Zn₂InGa₃O₈ in No. 166 by DFT (PBEsol) (remark: doubtful: two programs disagree under PBEsol) -> hole conductivity effective mass (directional harmonic mean) 1.885 m_0
MgSiO3 in C2/m by DFT (r2SCAN) -> computed band-gap energy 5.49 eV; vs measured: MgSiO3 (enstatite, Pbca): band gap 8.8 eV (300 K, normal-incidence specular reflectance)
zircon-type HfSiO₄, ε_biax = +3% in the (001) plane by DFT (PBEsol) (remark: without LO-TO splitting) -> highest phonon wavenumber at q = 0 (without LO–TO splitting) 972 cm⁻¹; vs measured: unstrained HfSiO4 (I41/amd): highest zone-centre phonon 1018 cm⁻¹ (Raman spectroscopy)
SnBr₂I₂ in No. 15, at 4.5 GPa by r2SCAN+D3(BJ) -> lowest optical phonon frequency at Γ (imaginary shown as negative) 32.69 cm⁻¹